First-principles data

- BaPd6Sb4 (P-6m2): DFT-r2SCAN ΔH<sub>f</sub> -0.57 eV/atom
- GdSbO<sub>2</sub>Br<sub>2</sub> (P4mm, #99): r2SCAN+rVV10 ⟨V<sub>Bader</sub>⟩(Gd) 15.2 Å³, ⟨V<sub>Bader</sub>⟩(Sb) 17.1 Å³, ⟨V<sub>Bader</sub>⟩(O) 11.9 Å³, ⟨V<sub>Bader</sub>⟩(Br) 30.7 Å³
- LiBa3Pu2O9 (Cm): DFT-r2SCAN CBM effective mass 19.00 m_0
- M-type gadolinium tantalate: DFT-r2SCAN Neel temperature 2.2 K, molecular-field ordering temperature 3.8 K, Weiss constant θ -4.1 K, width of the magnon spectrum 0.27 meV, highest magnon speed 0.11 km/s, slowest magnon speed 0.07 km/s; vs measured: Curie-Weiss temperature = -2.77 K (fitted from 50 to 300 K, by magnetic susceptibility, on a polycrystal)
- Cs3ZnBr5 (I4/mcm): r2SCAN+rVV10 G-modulus 8.5 GPa, modulus of elasticity 21.3 GPa, Poisson ratio (ν) 0.25, mass per unit volume 4.23 g/cm^3, bulk modulus −V(∂P/∂V) 14.3 GPa, universal anisotropy index A^U 0.73
- Y<sub>7</sub>Fe<sub>4</sub>C<sub>9</sub> (C2/m, #12): DFT-r2SCAN elastic stiffness constant C<sub>46</sub> -8.9 GPa
- Ta<sub>2</sub>ZnC (P6<sub>3</sub>/mmc, #194): DFT-r2SCAN imaginary part of the interband dielectric function at 0.5 eV 45, imaginary part of the interband dielectric function at 0.75 eV 47, imaginary part of the interband dielectric function at 1 eV 36, imaginary part of the interband dielectric function at 1.25 eV 30, imaginary part of the interband dielectric function at 1.5 eV 26, imaginary part of the interband dielectric function at 2 eV 22
- Y2RuAuGa4 (Amm2), 99Ru Mössbauer spectrum: DFT-r2SCAN δ<sub>IS</sub> (Ru, rel. to Ru metal) -0.37 mm/s, Ru Mössbauer quadrupole coupling constant e²qQ 0.19 mm/s, electric field gradient (EFG) V<sub>zz</sub> at ruthenium nuclei 2.40 ×10²¹ V/m², EFG asymmetry parameter η at the Ru site 0.17
- LaCoRuSi<sub>2</sub> (I-4m2, #119): DFT-r2SCAN imaginary part of the interband dielectric function at 0.5 eV 27, imaginary part of the interband dielectric function at 0.75 eV 30, imaginary part of the interband dielectric function at 1 eV 23, imaginary part of the interband dielectric function at 1.25 eV 18, imaginary part of the interband dielectric function at 1.5 eV 17, imaginary part of the interband dielectric function at 2 eV 16
- ordered YTe<sub>0.25</sub>Se<sub>0.75</sub> (P6<sub>3</sub>/mmc, #194): r2SCAN+rVV10 worst-axis resistivity scaling figure of merit ρ<sub>0</sub> × λ 48.5 ×10⁻¹⁶ Ω m²
- BaBiRuO6 (P312): DFT-HSE06 theoretical band gap 2.12 eV
- C<sub>5</sub>H<sub>4</sub>O<sub>2</sub>N<sub>2</sub> (P2<sub>1</sub>, #4): r2SCAN+rVV10 m<sub>e</sub>* along b 4.5 m_0, electron effective mass m<sub>e</sub>* at 11° from a 7.0 m_0, electron effective mass along a direction 11° from the reciprocal axis c* 24 m_0
- Ca<sub>5</sub>ScAu<sub>6</sub> (Cmmm, #65): DFT-r2SCAN 450 nm reflectance 45 %, 550 nm reflectance 39 %, 633 nm reflectance 60 %, 650 nm reflectance 66 %
- RhIrGa<sub>2</sub> (P4/mmm, #123): DFT-r2SCAN Rh 4d partial density of states at the Fermi level per eV per Rh atom 0.55, Ir 5d partial density of states at the Fermi level per eV per Ir atom 0.34, Ga 4s partial density of states at the Fermi level per eV per Ga atom 0.066, Ga 4p partial density of states at the Fermi level per eV per Ga atom 0.12
- U<sub>3</sub>VSb<sub>5</sub> (P6<sub>3</sub>/mcm, #193): DFT-r2SCAN worst-axis resistivity scaling figure of merit ρ<sub>0</sub> × λ 64.3 ×10⁻¹⁶ Ω m², current spin polarization -75 %
- PdIrSe<sub>6</sub> (P-1, #2): r2SCAN+rVV10 shifted to the HSE06 gap refractive index extrapolated to infinite wavelength 3.67, ε<sub>∞</sub> 13.4, refractive index at 589 nm 3.87, Δn (long-wavelength limit) 0.611, birefringence at 589 nm 0.948, direct absorption edge (α = 1 μm⁻¹) 1.02 eV